First-principles data

| formula | space group | case | theory | remark | result | expt. |
|---|---|---|---|---|---|---|
| intermetallic FePtPdNi | Pmmm, orthorhombic | - | DFT (r2SCAN) | - | total magnetic moment per atom 1.26 Bohr magnetons per atom | - |
| ordered Sn₀.₅Si₀.₁₂₅Ge₀.₃₇₅ | Cm, monoclinic | - | optB88-vdW | - | atomic volume 30.1 Å³ per atom | - |
| Al₄S₂SeTe | P3m1, trigonal | - | PET-MAD-S 1.6+D3(BJ) (machine-learned potential) | - | GH 18.88 GPa; E_Hill 47.13 GPa; elastic stiffness coefficient c11 96.79 GPa; elastic stiffness coefficient c12 26.52 GPa; elastic stiffness coefficient c13 10.22 GPa; elastic stiffness coefficient c33 34.22 GPa | - |
| CsCl-type MgPd | - | - | DFT (PBE) | - | incompressibility 94 GPa | - |
| intermetallic FeCoPt | Imm2, orthorhombic | -1% strain applied along the [010] axis | DFT (PBEsol) | - | a-axis lattice constant 2.640 Å; cell length b 3.532 Å; c 7.982 Å; density 13.82 g/cc; average nearest-neighbor distance ⟨dNN⟩ 2.545 Å; minimum distance from Pt to its nearest neighbors 2.598 Å | - |
| HfV3N4 | Pm-3m | - | WC | - | atomic volume 9.4 Å³ per atom | - |
| Na2TaNbO6 | Pm | - | DFT (PBEsol) | - | formation energy per atom -2.65 eV per atom | - |
| A15 AlNb₃ | Pm3̄n, cubic | -0.5% strain applied along the [110] axis | PET-OMat-S (machine-learned potential) | - | elastic strain energy 0.033 meV/atom; uniaxial stress σ (positive in tension) -0.299 GPa | - |
| GeMg₂N₄Sn | Pc, monoclinic | +2% strain along [001], no Poisson relaxation | DFT (PBEsol) | - | average electron effective mass 0.19 m0 | - |
| Hf | Ibam, orthorhombic | - | LDA+SOC | - | DOS near EF (about ±0.2 eV) 0.973 states/eV per atom | - |
| Pd3In2 | R-3m | - | DFT (PBE) | - | out-of-plane (c-axis) ρλ product 10.12 10⁻¹⁶ Ω m² | - |
| hcp Re | P63/mmc | -0.8% uniaxial strain along [1-100] | DFT (PBE) | - | a-axis lattice constant 2.758 Å; c 4.487 Å; density 20.80 g/cc; average nearest-neighbor distance ⟨dNN⟩ 2.752 Å; minimum distance from Re to its nearest neighbors 2.752 Å; maximum distance from Re to its first-shell neighbors 2.781 Å | unstrained Re (P63/mmc): a = 2.76, c = 4.458 Å (powder X-ray diffraction); unstrained Re (hexagonal, P63/mmc): density = 21 g/cm³ (293.15 K) |
| calcium magnesium fluoride CaMgF₄ | Cmmm, orthorhombic | +3.6% strain along [100], no Poisson relaxation | HSE06@PBE | - | calculated Eg^dir 8.685 eV | - |
| silver indium antimonide Ag₅In₃Sb₄ | Pmm2, orthorhombic | (001) biaxial strain, ε = +0.8% | DFT (PBEsol) | - | maximum distance from Ag to its first-shell neighbors 3.378 Å; perpendicular strain ε⊥ along the (001) normal -1.165 % | - |
| intermetallic Pd₂Mg₃ | P3̄m1, trigonal | - | LAK | - | DOS near EF (about ±0.2 eV) 0.364 states/eV per atom | - |
| EuNdCuS3 | Pnma | - | PBE+U | - | atomic volume 21.8 Å³ per atom | - |
| zirconium molybdenum titanium silicide ZrMoTi₂Si₄ | Pmm2, orthorhombic | - | DFT (PBE) | - | DOS near EF (about ±0.2 eV) 0.603 states/eV per atom | - |
| BN | Fmm2 | - | DFT-LDA | - | calculated E_gap 3.23 eV | BN (phase not stated): band gap = 6.0 eV |
| intermetallic Zr₃Sc | Pm3̄m, cubic | +3.38% shear, axes [110] and [001] | DFT-LDA | - | electronic density of states at the Fermi level N(EF) 1.399 states/eV per atom; elastic strain energy 3.816 meV/atom; shear stress τ 1.627 GPa | - |
| TaNbFe4In2 | R-3m | - | DFT (PBE) | - | atomic volume 14.3 Å³ per atom | - |
| Hf2Ta2NbC5 | R-3m | +1% biaxial strain in the (0001) plane | DFT (PBEsol) | - | a-axis lattice constant 3.218 Å; c 38.77 Å; density 12.49 g/cc; average nearest-neighbor distance ⟨dNN⟩ 2.252 Å; minimum distance from Hf to its nearest neighbors 2.285 Å; maximum distance from Hf to its first-shell neighbors 2.305 Å | - |
| AlCl₂CrO₂ | Pmm2, orthorhombic | +3% strain along [010], no Poisson relaxation | SCAN | - | calculated E_gap 2.24 eV | - |
| GeMoSi₃W | Amm2, orthorhombic | - | optB88-vdW | doubtful | DOS near EF (about ±0.2 eV) 0.117 states/eV per atom | - |
| WReS2Se2 | P-3m1 | - | PBE+D3(BJ) | - | formation energy per atom -0.49 eV per atom | - |
| intermetallic PrLuAgZn | P4mm, tetragonal | - | SevenNet-l3i5 (machine-learned potential) | - | GH 23.20 GPa; E_Hill 61.80 GPa; elastic stiffness coefficient c11 78.49 GPa; elastic stiffness coefficient c12 48.14 GPa; elastic stiffness coefficient c13 51.93 GPa; elastic stiffness coefficient c33 94.32 GPa | - |
| titanium niobium molybdenum oxide Ti₂NbMoO₈ | Pm, monoclinic | - | DFT (PBEsol) | doubtful | DOS near EF (about ±0.4 eV) 0.411 states/eV per atom; largest atomic spin magnetic moment 0.482 Bohr magnetons | - |
| CN₂Nb₃ | P3̄m1, trigonal | under biaxial strain of +2.4% in the (0001) plane, other dimensions fixed | DFT (PBEsol) | - | average nearest-neighbor distance ⟨dNN⟩ 2.223 Å; minimum distance from C to its nearest neighbors 2.220 Å; maximum distance from C to its first-shell neighbors 2.220 Å | - |
| hafnium vanadium sulfide Hf₃VS₈ | P2/m, monoclinic | -2% strain applied along the [010] axis | DFT (PBE) | - | DOS near EF (about ±0.4 eV) 0.266 states/eV per atom; spin polarization around the Fermi energy 76.59 %; largest atomic spin magnetic moment 1.323 Bohr magnetons | - |
| antiperovskite AlCGd₃ | - | (001) biaxial strain, ε = +1% | CHGNet 0.3.0 (machine-learned potential) | - | elastic strain energy 1.698 meV/atom; average in-plane stress (tensile positive) 1.055 GPa | - |
| CoOSSr | Pmmm, orthorhombic | - | DFT (PBE) | - | formation energy per atom -1.19 eV per atom | - |
| anatase HfO2 | I41/amd | -0.5% biaxial strain in the (001) plane | DFT (PBEsol) | doubtful | hole effective mass mh* harmonically averaged over directions 1.101 m0 | - |
| Rh2Co4Ni | Imm2 | - | optB86b-vdW | - | calculated E_gap 0.00 eV | - |